formula & symmetry & case & method & remark & result & observed \\
\hline
Ba6Mn5O16 & Cmce & - & HSE06 & - & calculated smallest direct band-gap energy Eg,dir 3.72 eV; calculated band gap in the presence of spin-orbit coupling 3.71 eV & - \\
WNbO5 & #2 & - & HSEsol & - & calculated smallest direct band-gap energy Eg,dir 1.27 eV; mass per unit volume 7.27 g cm⁻³ & - \\
Zn2HfO4 & C2/m & - & HSE06 & - & calculated smallest direct band-gap energy Eg,dir 4.55 eV; calculated band gap in the presence of spin-orbit coupling 4.53 eV; mass per unit volume 6.86 g cm⁻³; signed distance to the hull of all other phases (positive above) 56 meV atom⁻¹ & - \\
ZnCu2SiTe3S & #8 & - & HSE06 & - & calculated smallest direct band-gap energy Eg,dir 1.30 eV; calculated band gap in the presence of spin-orbit coupling 1.02 eV & - \\
ordered CdTe0.25Se0.25S0.5 & #121 & - & HSE06 & - & calculated smallest direct band-gap energy Eg,dir 1.59 eV; calculated band gap in the presence of spin-orbit coupling 1.43 eV & - \\
Tl4P2O7 & P-3m1 & - & HSE06 & - & calculated smallest direct band-gap energy Eg,dir 3.85 eV & - \\
Mo8Y3NdO30 & #1 & - & HSE06 & 4f levels left out & calculated smallest direct band-gap energy Eg,dir 5.03 eV & - \\
GaCa2SbN4 & #4 & no spin & HSE06 & - & calculated smallest direct band-gap energy Eg,dir 2.56 eV; mass per unit volume 4.76 g cm⁻³ & - \\
W2BaO6 & #12 & - & HSE06 & - & calculated smallest direct band-gap energy Eg,dir 2.57 eV & - \\
ordered Mg0.5Zn0.5S & #115 & - & r2SCANh & - & calculated smallest direct band-gap energy Eg,dir 3.87 eV; mass per unit volume 3.03 g cm⁻³; signed distance to the hull of all other phases (positive above) 30 meV atom⁻¹ & - \\
ordered Mg0.5Hg0.5S & #122 & - & HSE06 & - & calculated smallest direct band-gap energy Eg,dir 2.26 eV; calculated band gap in the presence of spin-orbit coupling 2.25 eV; mass per unit volume 4.95 g cm⁻³; signed distance to the hull of all other phases (positive above) 13 meV atom⁻¹ & - \\
IrY6O12 & #148 & - & HSE06 & - & calculated smallest direct band-gap energy Eg,dir 2.21 eV & - \\
NbSnO4 & #8 & - & HSE06 & - & calculated smallest direct band-gap energy Eg,dir 2.32 eV; calculated band gap in the presence of spin-orbit coupling 1.89 eV & - \\
Sr2BN2F & #62 & - & HSE06 & - & calculated smallest direct band-gap energy Eg,dir 3.77 eV; calculated band gap in the presence of spin-orbit coupling 3.77 eV; mass per unit volume 3.93 g cm⁻³; signed distance to the hull of all other phases (positive above) -18 meV atom⁻¹ & Sr2BN2F (orthorhombic): density 3.933 g/cm³ (X-ray density) \\
In2AgLiTe4 & #82 & - & HSE06+D3 & - & calculated smallest direct band-gap energy Eg,dir 1.86 eV; calculated band gap in the presence of spin-orbit coupling 1.58 eV; mass per unit volume 5.63 g cm⁻³; signed distance to the hull of all other phases (positive above) -2 meV atom⁻¹ & - \\
BiSb3O4Br4 & Amm2 & - & HSE06 & - & calculated smallest direct band-gap energy Eg,dir 2.48 eV & - \\
NiHg2K2Br8 & #12 & - & HSE06 & - & calculated smallest direct band-gap energy Eg,dir 2.96 eV; calculated band gap in the presence of spin-orbit coupling 2.85 eV & - \\
ordered AgGa0.5Al0.5O2 & #164 & - & HSE06 & - & calculated smallest direct band-gap energy Eg,dir 3.79 eV; calculated band gap in the presence of spin-orbit coupling 2.41 eV & - \\
Al2CdSe4 & #227 & - & HSE06 & - & calculated smallest direct band-gap energy Eg,dir 2.53 eV; calculated band gap in the presence of spin-orbit coupling 2.38 eV & Al2CdSe4 (I-4): band gap 3.07 eV (single crystal, 85 K, transmittance and reflectance), optical gap 2.95 eV (assuming a direct transition, at room temperature, by optical transmittance and reflectance, on a single crystal) \\
AsPO5 & #19 & - & HSE06 & - & calculated smallest direct band-gap energy Eg,dir 4.57 eV; calculated band gap in the presence of spin-orbit coupling 4.54 eV & - \\
Bi3SbTe6 & P21/m & - & HSE06 & - & calculated smallest direct band-gap energy Eg,dir 0.98 eV; calculated band gap in the presence of spin-orbit coupling 0.54 eV; mass per unit volume 6.89 g cm⁻³; signed distance to the hull of all other phases (positive above) 32 meV atom⁻¹ & - \\
NbPrNaKO5 & #129 & - & HSE06 & 4f levels left out & calculated smallest direct band-gap energy Eg,dir 4.82 eV; calculated band gap in the presence of spin-orbit coupling 4.82 eV & - \\
CsNbF6 & R-3 & - & r2SCAN & - & calculated smallest direct band-gap energy Eg,dir 6.24 eV & - \\
MgAg2GeTe4 & #82 & - & r2SCAN+rVV10 & - & calculated smallest direct band-gap energy Eg,dir 0.65 eV & - \\